formula, symmetry, system, functional, remark, result, observed
Li2HfVO4, P4/mmm, -, LAK, -, density of states within about 0.2 eV of the Fermi level 0.203 states/eV per atom; spin polarisation near the Fermi level 68.28 %; largest spin moment on one atom 2.218 μB, -
LaLuO2S, P3m1, +0.75% biaxial strain in the (0001) plane, DFT (PBE), -, "energy relative to the unstrained cell 0.966 meV/atom; mean in-plane stress, positive in tension 0.996 GPa", -
monoclinic Al1 In2 N4 Sc1, "Cm, monoclinic", -, PET-OMat-S (machine-learned potential), -, lowest optical phonon at the zone centre (negative if imaginary) 93.78 cm⁻¹, -
Cd8S5Se3, P3m1, -, DFT (PBEsol), -, volume 26 Å³/atom, -
trigonal Co1 Cu1 Ru1, "P3m1, trigonal", -, MACE-MPA-0 (machine-learned potential), -, shear modulus (Hill average) 91.13 GPa; Young's modulus (Hill average) 236.5 GPa; elastic constant C11 352.8 GPa; elastic constant C12 142.9 GPa; elastic constant C13 107.7 GPa; elastic constant C33 334.1 GPa, -
Si3Ge2Sn, P3m1, +3.6% biaxial strain in the (0001) plane, GFN1-xTB (tight binding), -, "energy relative to the unstrained cell 23.67 meV/atom; mean in-plane stress, positive in tension 3.967 GPa", -
orthorhombic O4 Pt1 Rb3 V1, "Cmcm, orthorhombic", -, PBE+U, -, lattice constant a 6.483 Å; lattice constant b 10.22 Å; lattice constant c 11.03 Å, -
MnTiCl6, -, "sheet, -2.4% biaxial strain in its plane", DFT (PBEsol), -, magnetic moment 0.6 μB/atom, -
rhombohedral As2 In5 Sb3, "R3m, rhombohedral", -, PET-OMat-S (machine-learned potential), -, bulk modulus 40 GPa, -
Al2PAs, P3m1, -1% uniaxial strain along [0001], GFN1-xTB (tight binding), -, volume 21 Å³/atom, -
rhombohedral LaFeO3, -, without spin polarization, DFT (PBE), -, volume 11 Å³/atom, "LaFeO3 (Pnma): volume 12.14 Å³/atom (275 K, diffraction)"
tetragonal Ag1 Mn2 Ni1, "P4/mmm, tetragonal", -, rSCAN, -, magnetic moment 2.2 μB/atom, -
monoclinic N7 Ti4 V3, "C2/m, monoclinic", under uniaxial strain of +1% in the [100] direction, DFT-LDA, -, "density of states within about 0.4 eV of the Fermi level 0.500 states/eV per atom; energy relative to the unstrained cell 1.272 meV/atom; uniaxial stress, positive in tension 4.228 GPa", -
tetragonal Bi2 Ga1 Tl1, "P4/mmm, tetragonal", under uniaxial strain of -0.8% in the [100] direction, LAK, -, volume 33 Å³/atom, -
Ti2TaVS8, Cmm2, -, DFT (PBE), doubtful: it includes the strain energy of another functional's geometry, formation energy -1.0 eV/atom, -
Fe3PtNi8, Pmmm, -, EAM (force field), -, lowest optical phonon at the zone centre (negative if imaginary) 88.21 cm⁻¹, -